[PET-OMAD-S (machine-learned potential)] Ag4Al3 [I4mm], biaxial ε_∥ = +2.4%, (001) plane: V/N = 16.5 Å3/atom
[r2SCAN meta-GGA] B2 NiMn, -1% [001] uniaxial strain: V/N = 12.4 Å3/atom; vs observed: unstrained NiMn (Pm-3m): volume = 13.23 Å³/atom (diffraction)
[vdW-DF2] NbAu3 [Pmmn]: V/N = 19.7 Å3/atom
[revTPSS] B2 IrAl [Pm-3m]: V/N = 13.4 Å3/atom
[PET-OMat-S (machine-learned potential)] Cd4Hg2S5Se [P3m1]: V/N = 27.1 Å3/atom
[PET-OMAD-S (machine-learned potential)] ZnWS4 [P2/c]: V/N = 20.8 Å3/atom
[PET-OMAD-S (machine-learned potential)] Co3Si [P6_3/mmc], +1% [0001] uniaxial strain: V/N = 10.1 Å3/atom
[r2SCAN meta-GGA] Mg2Zn3Se3Te2 [Cm]: V/N = 26.5 Å3/atom
[r2SCAN meta-GGA] LaZrN2 [R-3m]: V/N = 14.6 Å3/atom
[r2SCAN meta-GGA] BaCuAg2In [I4mm], -3% [001] uniaxial strain: V/N = 24.1 Å3/atom
[DFT (PBEsol)] ScV2 [P6/mmm]: V/N = 15.9 Å3/atom
[BLYP] ScBiO4 [Cmmm], under 4 GPa: V/N = 13.7 Å3/atom
[DFT-LDA] Mn2CoAl3 [P4/mmm], biaxial ε_∥ = +3%, (001) plane: V/N = 11.9 Å3/atom
[TM] cubic BaZrO3 [Pm-3m]: V/N = 14.9 Å3/atom; vs observed: volume = 14.73 Å³/atom (diffraction)
[DFT (PBEsol)] InMnGaCl6 [P312]: V/N = 26.6 Å3/atom
[PET-OMat-S (machine-learned potential)] PbHfS3 [R-3c]: V/N = 23.6 Å3/atom; vs observed: PbHfS3 (Pnma): volume = 23.40 Å³/atom (diffraction)